Simulation summary

Q: What does revPBE+D3 give for Bi4Pd3Ce3 [I-43d, no. 220]?
A: The formation energy is -0.8 eV/atom.

Q: What does BLYP give for alpha-strontium metasilicate?
A: The formation energy is -3.1 eV/atom.
Experimentally, it has a formation enthalpy of -1633.9 kJ/mol (298 K).

Task: estimate the HSE06 result for defect chalcopyrite zinc gallium selenide [I-4, no. 82].
Answer: formation energy -0.8 eV/atom

Q: What does r2SCAN+D3 give for zinc-blende gallium phosphide [F-43m, no. 216]?
A: The bulk modulus is 90 GPa.
In the lab, it shows a bulk modulus of 89 GPa (cubic).

Q: What does HSE06 give for Ba6SbB3S12 [P21/c, no. 14]?
A: The calculated band gap is 3.4 eV.

Task: estimate the RPBE result for double perovskite barium magnesium tungstate (remark: of the electrons alone, at long wavelengths).
Answer: refractive index 2.11 and birefringence 0.000

Q: What does BEEF-vdW give for cadmium chromium selenide spinel?
A: The volume is 24 Å³/atom.
As measured, it has a volume of 22.07 Å³/atom (diffraction).

Task: estimate the PBE result for CrPdO2 [R-3m, no. 166].
Answer: isotropic shear modulus 63.4 GPa, isotropic Young's modulus 169 GPa, isotropic Poisson's ratio 0.332, elastic constant C11 216 GPa, elastic constant C12 94.0 GPa and elastic constant C13 135 GPa